* orthorhombic Ba$_2$MgP$_2$ (space group Cmc2$_1$): HSE06 calculated energy gap 1.60 eV
* monoclinic NbMoCr$_3$C$_2$ (space group Cm): MGGAC calculated energy gap 0.00 eV
* AlLiSe2 (space group I-42d): PBEsol calculated energy gap 2.90 eV [experiment: AlLiSe2 (Pna21): band gap 3.6 eV (powder, optical band gap)]
* cubic TiAg (space group Fd$\bar{3}$m): PBEsol+SOC calculated energy gap 0.00 eV
* orthorhombic La$_2$Sc$_6$SbAs$_7$ (space group Imm2), at the lattice parameters of Y$_2$Sc$_6$SbAs$_7$: PBEsol calculated energy gap 0.00 eV
* orthorhombic molybdenum diphosphide (MoP$_2$) (space group Cmc2$_1$), [100] axis strained uniaxially by -0.75%: r2SCAN calculated energy gap 0.00 eV [experiment: unstrained MoP2 (orthorhombic Cmc21): band gap 0 eV (metallic, no gap)]
* monoclinic ZnWS$_4$ (space group P2/c): PBEsol calculated energy gap 0.00 eV
* monoclinic Ce$_2$MnIr$_2$ (space group C2/m): PBEsol calculated energy gap 0.00 eV
* trigonal NaCaLaBr$_6$ (space group P3), at the lattice parameters of NaSrLaBr$_6$: HSE03 calculated energy gap 4.89 eV
* trigonal SnTiMoS$_6$ (space group P3m1), at the lattice parameters of SnZrMoS$_6$: r2SCAN+rVV10 calculated energy gap 0.00 eV
* orthorhombic Ge$_2$Si$_{11}$C (space group Imm2), at 3 GPa: r2SCAN calculated energy gap 0.00 eV
* Sc2Pt9Ga (space group P4/mmm): HISS calculated energy gap 0.00 eV
* orthorhombic MgPb$_2$Hg$_2$Te$_5$ (space group Imm2): HSE06 calculated energy gap 1.03 eV
* Sn2PtSe6 (space group P-3m1): HSE06 calculated energy gap 0.48 eV
* ZnHgSeTe (space group P3m1): PBE0 calculated energy gap 0.77 eV
* trigonal W$_3$S$_5$Se (space group P3m1): r2SCAN+rVV10 calculated energy gap 0.91 eV